How well do first-principles methods describe C7H7N5O2S (P-1)?

Volume. Calculations give 10.44 Å³/atom with rVV10, 10.35 Å³/atom with r2SCAN+D3(BJ) and 10.25 Å³/atom with r2SCAN+rVV10. Measurements give 10.99 Å³/atom (296 K, diffraction).